First-principles data

We ran MACE-MPA-0 (machine-learned potential) on intermetallic CoPd2Ni5 (R3m, No. 160) and found that its elastic stiffness c44 is 81.89 GPa and its Poisson's ratio (Hill) is 0.307. We ran PET-OMat-S (machine-learned potential) on CMo2N3Ta2 (P3m1, No. 156) and found that its elastic stiffness c44 is 227.2 GPa and its Poisson's ratio (Hill) is 0.259. When intermetallic FeRhCo2 (I-4m2, No. 119) is calculated with PET-OMat-S (machine-learned potential), the elastic stiffness c44 is 101.5 GPa, the Poisson's ratio (Hill) is 0.283, the polycrystalline longitudinal sound velocity is 4.927 km s⁻¹, the transverse elastic wave velocity in the polycrystal is 2.708 km s⁻¹ and the θ_D^el is 391.6 K. When SrCuAs (P-6m2) is calculated with PET-OMat-S (machine-learned potential), the elastic stiffness c44 is 27.41 GPa, the Poisson's ratio (Hill) is 0.225, the polycrystalline longitudinal sound velocity is 4.355 km s⁻¹, the transverse elastic wave velocity in the polycrystal is 2.593 km s⁻¹ and the θ_D^el is 301.1 K. When GaP (P42/mnm) is calculated with r2SCAN meta-GGA, the elastic stiffness c44 is 44.87 GPa, the Poisson's ratio (Hill) is 0.278, the estimated Vickers hardness (empirical correlation) is 6.404 GPa, the polycrystalline longitudinal sound velocity is 5.938 km s⁻¹, the transverse elastic wave velocity in the polycrystal is 3.292 km s⁻¹ and the θ_D^el is 393.5 K. In experiments on GaP (F-43m), the Poisson's ratio is 0.31 (single crystal), the Knoop hardness is 9.45 GPa (25 g load, varies by ±1550 MPa with indenter orientation), the longitudinal speed of sound is 6.32 km/s (298 K) and the transverse speed of sound is 3.75 km/s. In experiments on GaP (zincblende, F-43m), the Debye temperature is 456 K. We ran DFT (PBEsol) on the rubidium silver carbide RbAgC2 (P4/mmm, No. 123) and found that its elastic stiffness c44 is 1.88 GPa and its Poisson's ratio (Hill) is 0.294. We ran MACE-MPA-0 (machine-learned potential) on intermetallic Sc2PdAu (P4/mmm, No. 123) and found that its elastic stiffness c44 is 40.42 GPa, its Poisson's ratio (Hill) is 0.329, its polycrystalline longitudinal sound velocity is 3.911 km s⁻¹, its transverse elastic wave velocity in the polycrystal is 1.976 km s⁻¹ and its θ_D^el is 247.3 K. We ran PET-OMat-S (machine-learned potential) on intermetallic Sc3PtGa5 (P-62m, No. 189) and found that its elastic stiffness c44 is 76.09 GPa, its Poisson's ratio (Hill) is 0.241, its polycrystalline longitudinal sound velocity is 4.982 km s⁻¹, its transverse elastic wave velocity in the polycrystal is 2.909 km s⁻¹ and its θ_D^el is 367.4 K. When Ta8Au (I4/mmm) is calculated with EAM (force field), the elastic stiffness c44 is 75.63 GPa, the Poisson's ratio (Hill) is 0.345, the polycrystalline longitudinal sound velocity is 3.936 km s⁻¹, the transverse elastic wave velocity in the polycrystal is 1.912 km s⁻¹ and the θ_D^el is 243.2 K. When intermetallic CoPdNi3 (R3m, No. 160) is calculated with MACE-MPA-0 (machine-learned potential), the elastic stiffness c44 is 82.53 GPa, the Poisson's ratio (Hill) is 0.302, the polycrystalline longitudinal sound velocity is 5.833 km s⁻¹, the transverse elastic wave velocity in the polycrystal is 3.104 km s⁻¹ and the θ_D^el is 450.4 K. When Sb4Te3SeBr4 (P3m1) is calculated with rVV10, the elastic stiffness c44 is 13.37 GPa, the frequency of the highest optical mode at Γ in the computed cell is 184.2 cm⁻¹, the SbTeBr–SbSeBr mixing energy (P3m1 endmembers as reference) is 3.139 meV/atom and the Poisson's ratio (Hill) is 0.277. When Hf3Ti4N7 (R-3m) is calculated with SevenNet-l3i5 (machine-learned potential), the elastic stiffness c44 is 151.7 GPa and the Poisson's ratio (Hill) is 0.294. We ran DFT (PBEsol) on wurtzite indium antimonide and found that its elastic stiffness c44 is 16.42 GPa, its Poisson's ratio (Hill) is 0.298, its polycrystalline longitudinal sound velocity is 3.501 km s⁻¹, its transverse elastic wave velocity in the polycrystal is 1.879 km s⁻¹ and its θ_D^el is 191.6 K. Experiment gives InSb (F-43m) a Poisson's ratio of 0.298 (isotropic average of measured elastic constants), a longitudinal speed of sound of 3.66 km/s (298 K) and a transverse speed of sound of 1.91 km/s (293 K). Experiment gives InSb (zincblende, F-43m) a Debye temperature of 203 K (300 K). We ran DFT (PBEsol) on N2PU2 (I4/mmm, No. 139) and found that its elastic stiffness c44 is -18.01 GPa and its largest local magnetic moment (spin contribution) is 1.071 μ_B. Measurements on N2PU2 (P-3m1) find an ordered moment of 1.7 μB (for U, 4 K, neutron diffraction). We ran PET-OMat-S (machine-learned potential) on intermetallic CaPd3Au2 (R-3m, No. 166) and found that its elastic stiffness c44 is 31.38 GPa, its Poisson's ratio (Hill) is 0.364, its polycrystalline longitudinal sound velocity is 3.614 km s⁻¹, its transverse elastic wave velocity in the polycrystal is 1.669 km s⁻¹ and its θ_D^el is 214.8 K. When intermetallic MgSc2Au2 (P4/mbm, No. 127) is calculated with PET-OMat-S (machine-learned potential), the elastic stiffness c44 is 39.57 GPa, the Poisson's ratio (Hill) is 0.321, the polycrystalline longitudinal sound velocity is 3.986 km s⁻¹, the transverse elastic wave velocity in the polycrystal is 2.047 km s⁻¹ and the θ_D^el is 248.4 K.